DFT results

Task: estimate the DFT-r2SCAN result for θ-Ni2Si (space group P63/mmc) (at 10 GPa).
Answer: cell parameter a 3.826 Å, length of lattice vector c 4.844 Å, crystallographic density D_x 7.866 g cm⁻³, average distance from each atom to its closest neighbor 2.280 Å and average Si-site bond length (11 nearest neighbors) 2.417 Å
When Ni2Si (NiAs type, P63/mmc) at ambient pressure is measured, a = 3.797, c = 4.898 Å. When Ni2Si (θ, hexagonal, high-temperature, P63/mmc) at ambient pressure is measured, the density is 7.91 g/cm³.

Q: What does DFT-HSE06 give for Ga3PAs2 (space group I-4m2)?
A: The computed minimum direct band gap is 1.848 eV.

Q: What does DFT-PBE give for WMoO6 (space group Amm2) (remark: doubtful)?
A: The static ε_r is 118.4.

Task: estimate the DFT-r2SCAN result for Li3TaO4 (space group Pmn21) (remark: doubtful).
Answer: harmonic mean of the directional hole effective masses 3.587 m0

Q: What does DFT-PBE give for Ti2LaNaO6 (space group I-42m)?
A: The volume per atom is 11.8 A^3/atom.

Task: estimate the PBE+D3(BJ) result for gray Se ((0001) plane strained biaxially by +0.5%) (remark: doubtful: it relaxed to a cell whose proportions differ from the given one's by over 8%).
Answer: volume per atom 24.6 A^3/atom
Experiment gives unstrained Se (P3121) a volume of 26.10 Å³/atom (diffraction).

Q: What does DFT-PBEsol give for MoHfN2 (space group P-3m1) (+1.5% uniaxial strain parallel to [1-100])?
A: The volume per atom is 10.8 A^3/atom.

Task: estimate the mBJ result for wurtzite InAs (-2% uniaxial strain parallel to [1-100]).
Answer: computed energy gap 0.33 eV
In experiments on InAs (wurtzite, P63mc), the band gap is 0.44 eV (nanostructure, 300 K, polarized photocurrent spectroscopy).